* Sr2AlInSn3 [Cm], 1 + 1 superlattice: SevenNet-l3i5 (machine-learned potential) shear modulus (Hill average) 9.04 GPa, Young's modulus (Hill average) 24.16 GPa, highest zone-centre vibration of the computed cell 225.8 cm⁻¹, Poisson's ratio (Hill average) 0.337, longitudinal speed of sound in a polycrystal 2.658 km/s, transverse speed of sound in a polycrystal 1.319 km/s
* Ti2Ru3BiSb [R3m], 2 + 2 superlattice: PBEsol theoretical band gap 0.29 eV
* CVMo [P-3m1], 2 + 2 superlattice: v2-sregTM density of states within about 0.4 eV of the Fermi level 0.517 states/eV per atom
* Pb3S2I2 [C2/m]: PBEsol formation energy -0.65 eV per atom
* Cr8NbTaHf2 [P-4m2], 1 + 1 superlattice: PBEsol elastic Debye temperature 398.4 K
* SiSe2 [I-42d]: PET-MAD-S 1.6 (machine-learned potential) formation energy -0.51 eV per atom; vs experimental value: SiSe2 (Ibam): formation enthalpy = -0.61 eV/atom (298 K, thermochemical tables)
* ScSbIn2O6 [R3], 1 + 1 superlattice: r2SCAN volume 13.1 Å³ per atom
* TiNi4 [R-3m]: LDA (remark: doubtful: it includes the strain energy of another functional's geometry) formation energy 0.01 eV per atom
* La2Pt2CuAuZn4 [P-4m2], 1 + 1 superlattice: PBEsol density of states within about 0.4 eV of the Fermi level 0.532 states/eV per atom
* CuCo4Fe3 [P4/mmm]: MS-B86bl density of states within about 0.4 eV of the Fermi level 0.562 states/eV per atom, spin polarisation near the Fermi level -42.28 %, largest spin moment on one atom 2.797 μB
* MgCaSrBa [P4mm], 1 + 1 superlattice: r2SCAN formation energy -0.01 eV per atom
* RuK2I6 [Fm-3m]: HSE12s largest spin moment on one atom 1.749 μB